First-principles data

D022 TaPd3 (space group I4/mmm) (+3.6% uniaxial strain along [100], other dimensions held) was studied in r²SCAN+SOC, where its calculated E_gap equals 0.00 eV.

Within GGA-PBEsol, V2MoAl (space group P42/mmc) (remark: doubtful) is found to have an electron-phonon resistivity at 300 K of 135.6 uOhm cm.

Within PET-OMat-S (machine-learned potential), Ga2AlP3 (space group #119) (under biaxial strain of +2% in the (001) plane) is found to have an energy difference ΔE with respect to the unstrained lattice of 6.425 meV/atom and a mean biaxial stress (tension positive) of 2.406 GPa.

Mo2Ge3 (space group #139) was studied in PET-OMat-S (machine-learned potential), where its average volume per atom equals 15.4 Å3/atom.

RuPdZn2 (space group Fm-3m) was studied in SCAN+rVV10, where its average DOS within approximately ±0.2 eV of the Fermi level equals 0.629 states/eV per atom and its average vF equals 5.350 10⁵ m/s.

β-plumbous oxide (space group #57) was studied in rVV10, where its average volume per atom equals 20.0 Å3/atom. Experimentally, it has a volume of 19.22 Å³/atom (diffraction).

Hf2C (space group P42/mnm) was studied in GGA-PBEsol, where its c-axis resistivity–mean free path product equals 10.39 10⁻¹⁶ Ω m².

Within GGA-PBEsol, calcium monoaluminate (space group #227) is found to have an average volume per atom of 10.8 Å3/atom. As measured, CaAl2O4 (P21/c) has a volume of 12.76 Å³/atom (diffraction).

Within GGA-PBEsol, Sr3BrCl5 (space group #38) (fixed Ba3BrCl5 cell) is found to have a minimum optical phonon frequency ω_min at the Γ point (imaginary modes negative) of 26.65 cm-1, a relative permittivity εr (electronic contribution, averaged over directions) of 3.162 and a polarization-averaged long-wavelength refractive index of 1.778.

Cu2IrAg (space group #47) was studied in vdW-DF3-opt2, where its E_f equals 0.20 eV atom⁻¹.

Within HISS, AuCuHgSiS4 (space group #82) is found to have an average electron effective mass of 0.21 mₑ.

Within r²SCAN+SOC, LaTaGe (space group #129) is found to have an average volume per atom of 23.5 Å3/atom.

LaScS2 (space group R-3m) was studied in GGA-PBEsol, where its electron-phonon resistivity at 300 K equals 16.7 uOhm cm.

Ti5Ir (space group #65) was studied in MACE-MPA-0 (machine-learned potential), where its average volume per atom equals 16.1 Å3/atom.

Within MACE-MPA-0+D3(BJ) (machine-learned potential), I2Br (space group C2) (+3% uniaxial strain along [010]) is found to have a minimum optical phonon frequency ω_min at the Γ point (imaginary modes negative) of 22.83 cm-1.

MgScPtCu (space group #216) was studied in HSE (remark: doubtful: it includes the strain energy of another functional's geometry), where its E_f equals -0.76 eV atom⁻¹.